Task: estimate the MS-PBEl result for Tl2Se5 (space group I4/m).
Answer: volume 31.6 Å³ per atom

Task: estimate the r²SCAN result for cubic AuPd7 (space group Fm-3m, No. 225).
Answer: lattice constant a 7.871 Å, density 12.83 g/cm³ and mean distance to the nearest neighbour 2.783 Å

Task: estimate the HSE06 result for InAlMo2O8 (space group P-3m1).
Answer: calculated band gap 4.09 eV

Q: What does r2SCAN+D3(BJ)-ATM give for monoclinic ZnBe2MgSeS3 (space group Cm, No. 8)?
A: The mean electronic relative permittivity is 4.957 and the long-wavelength refractive index (mean over directions) is 2.226.

Q: What does r²SCAN give for Sc2Cu2S2TeSe (space group Cm)?
A: The lowest optical phonon at the zone centre (negative if imaginary) is 71.71 cm⁻¹.

Q: What does HSE12s+SOC give for Ba4Mg2Sb3As (space group Cm)?
A: The calculated band gap is 1.00 eV.

Q: What does HSE06 give for defect chalcopyrite Ga2MnSe4?
A: The calculated band gap is 2.27 eV.
Experimentally, it has a band gap of 2.5 eV (single crystal, 298 K, optical absorption edge).

Task: estimate the r2SCAN+D3(BJ) result for rhombohedral Ti3S3Se2Te (space group R3, No. 146) ([0001] axis strained by +3.6%, remaining dimensions unchanged).
Answer: density of states within about 0.2 eV of the Fermi level 0.277 states/eV per atom, energy relative to the unstrained cell 2.920 meV/atom and uniaxial stress, positive in tension 1.085 GPa